First-principles data

cubic BaF2 (Fm-3m)
functional: PET-OMATPES (a learned potential that was trained on r²SCAN), at its own relaxed structure and not DFT's
E_f: -4.23 eV atom⁻¹
experiment: formation enthalpy -287 kcal/mol (298 K)

cubic barium stannate
functional: r²SCANh
E_f: -2.46 eV atom⁻¹

cesium copper iodide (CsCu₂I₃) (#63)
functional: HSE06 hybrid DFT
E_f: -0.83 eV atom⁻¹

monoclinic potassium ytterbium tungstate
functional: rev-vdW-DF2
E_f: -2.56 eV atom⁻¹

alpha-MgH2 (P42/mnm)
functional: r²SCAN+D3
E_f: -0.28 eV atom⁻¹
experiment: formation enthalpy -74 kJ/mol (298 K)

calcite-type gallium borate
functional: PBE0
E_f: -2.24 eV atom⁻¹

SbTeI (C2/m)
functional: AM05
E_f: -0.22 eV atom⁻¹
experiment: formation enthalpy -55.9 kJ/mol (at 298 K, by electromotive force measurements)

monoclinic NaSbS2 (C2/c)
functional: GGA-PBEsol
E_f: -0.70 eV atom⁻¹

GeIn₂Na₂S₆ (#9)
functional: SCAN
E_f: -0.91 eV atom⁻¹

spinel CdIn2O4 (Fd-3m)
functional: SCAN
E_f: -1.68 eV atom⁻¹

hexagonal praseodymium(III) oxide
functional: vdW-DF-cx
E_f: -3.41 eV atom⁻¹
experiment: formation enthalpy -1810 kJ/mol (powder, 298.15 K, assessed solution calorimetry)

kesterite-type copper zinc germanium sulfide
functional: GGA-PBEsol
E_f: -0.49 eV atom⁻¹

iridarsenite (IrAs2) (P21/c)
functional: revPBE
E_f: -0.41 eV atom⁻¹

tausonite (strontium titanate)
functional: vdW-DF3-opt2
E_f: -3.41 eV atom⁻¹
experiment: formation enthalpy -1671 kJ/mol, or -3.463 eV/atom (298 K, Kubaschewski's thermochemical tables)

GdRu₂ intermetallic (#194)
functional: PBE+D3
E_f: -0.26 eV atom⁻¹
experiment: formation enthalpy -65.1 kJ/mol (powder, direct synthesis calorimetry)

WOF4 (P-1)
functional: PBE0
remark: it relaxed far from the starting structure
E_f: -2.64 eV atom⁻¹
experiment: WOF4 (monoclinic, C2/m): formation enthalpy -1445 kJ/mol